1. ZnLuPO (R-3m, rhombohedral): HSE12 computed smallest direct gap 2.078 eV
2. AlIn₂AsSb₂ (I-4m2, tetragonal), (001) plane strained biaxially by +1.5%: HSE06 computed smallest direct gap 0.607 eV
3. AsOF (P2₁, monoclinic): r²SCAN+D3(BJ) computed smallest direct gap 4.825 eV
4. HgK₂SiS₄ (I-42m, tetragonal): HSE06 computed smallest direct gap 2.561 eV, hole mass (harmonic mean over directions) 1.520 m_e
5. hexagonal lanthanum oxide, +2.4% shear deformation between [0001] and [11-20]: evGW0@r²SCAN computed smallest direct gap 5.865 eV; vs expt.: La2O3 (C-form, Ia-3): optical gap = 5.6 eV (film, onset of strong absorption, UV absorption edge)
6. Al₃NP₂ (P3m1, trigonal): TPSS computed smallest direct gap 0.334 eV
7. LaTeO3F (P-1), +0.5% uniaxial strain along [100]: PBEsol computed smallest direct gap 3.581 eV
8. RbO₃Cl (R3m, rhombohedral), same cell size and shape as CsO₃Cl: MGGAC computed smallest direct gap 6.528 eV
9. InAuTi (F-43m, cubic), (001) plane strained biaxially by +2%: HSE06 computed smallest direct gap 0.954 eV
10. tantalum pentoxide (Pmmn, orthorhombic), (001) plane strained biaxially by -2%: HSE03 computed smallest direct gap 4.649 eV; vs expt.: unstrained Ta2O5 (Amm2): band gap = 4.0 eV (powder, diffuse reflectance)
11. CdBeGe₂As₄ (I-4, tetragonal), under uniaxial strain of +2% in the [001] direction, other dimensions fixed: HSE06 computed smallest direct gap 0.949 eV, energy relative to the unstrained cell 3.058 meV/atom, uniaxial stress, positive in tension 2.166 GPa
12. Cu₂SrSiS₄ (I-42m, tetragonal), under biaxial strain of +3.6% in the (001) plane, other dimensions fixed: r²SCAN+D3(BJ)-ATM computed smallest direct gap 1.619 eV; vs expt.: unstrained Cu2SrSiS4 (P31): smallest direct gap = 3.4 eV (powder, diffuse reflectance)